Simulation summary

Compound; Space group; System; Method; B0 [GPa]; measured
CdNiS₂; #227; -; PET-OMat-S (machine-learned potential); 79; -
TiAs; #194; initial space group P63/mmc; LDA; 139; -
TiSnSe₄; #156; -; LDA; 36; -
TaCu; P4/mmm; -; PET-OMAD-S (machine-learned potential); 177; -
W4Se5Te3; Cm; -; PET-OMAD-S+D3(BJ) (machine-learned potential); 70; -
Y₃AlO₆; #8; -; MACE-MPA-0 (machine-learned potential); 115; -
Al₆P₄SbAs; #8; -; PBEsol; 77; -
NbO₂; #205; -; r2SCAN; 272; NbO2 (distorted rutile (alpha), I41/a): bulk modulus 230 GPa (powder, equation of state from x-ray diffraction)
rock-salt PbS; -; -; LDA; 65; bulk modulus 58.6 GPa (295 K, Voigt-Reuss-Hill average of measured elastic constants)
HfGeO₄; #65; -; PET-MAD-S 1.6 (machine-learned potential); 237; HfGeO4 (I41/a): bulk modulus 242 GPa (high-pressure angle-dispersive powder X-ray diffraction)
Janus MoSSe; #156; lattice fixed to that of GeSSe; rev-vdW-DF2; 25; -
CoCu; Cm; -; EAM (force field); 135; -
wurtzite InSb; #186; -; LDA; 46; InSb (zincblende, F-43m): bulk modulus 47.4 GPa
Cu2InScO4; P-3m1; -; r2SCAN; 145; -
Mg₂CdCaO₄; #8; -; PBEsol; 101; -
InScO3; R-3; -; PBEsol; 177; -
AuI; P42/ncm; -; optB88-vdW; 18; bulk modulus 18.1 GPa (295 K, synchrotron powder XRD in a diamond-anvil cell to 3.3 GPa)
tetragonal GeO₂; -; -; r2SCAN; 255; bulk modulus 257.6 GPa (rutile structure, 298 K, adiabatic)
Co; #225; -; PBE; 204; bulk modulus 182 GPa (300 K)
AuCu₃Sn₄; #12; -; PET-OMAD-S (machine-learned potential); 86; -
Nb₂AsP; #9; -; MACE-MPA-0 (machine-learned potential); 197; -
YLuO3; P3m1; -; MACE-MPA-0 (machine-learned potential); 155; -
BaAl₄Si₃; #123; -; SevenNet-l3i5 (machine-learned potential); 36; -
CdCu₃S₄; #156; -; SevenNet-0 (machine-learned potential); 73; -
Ba3HfZr2O9; Cmmm; -; SevenNet-0 (machine-learned potential); 155; -
InB₃Sb₄; #215; -; PET-MAD-S 1.6 (machine-learned potential); 79; -
Hg₅Se₄Te; #119; -; Stillinger-Weber (force field); 49; -
KMgBi; #129; -; PW91; 21; -
Mg₄GeSiO₈; #216; lattice fixed to that of Mg₄SnSiO₈; PBEsol; 128; -
Ag3NbS4; P-43m; -; PBE; 22; -
beta-Si₃N₄; #176; -; PBE; 235; bulk modulus 234 GPa (β)
Mg₂CdZnO₄; #12; -; PBEsol; 158; -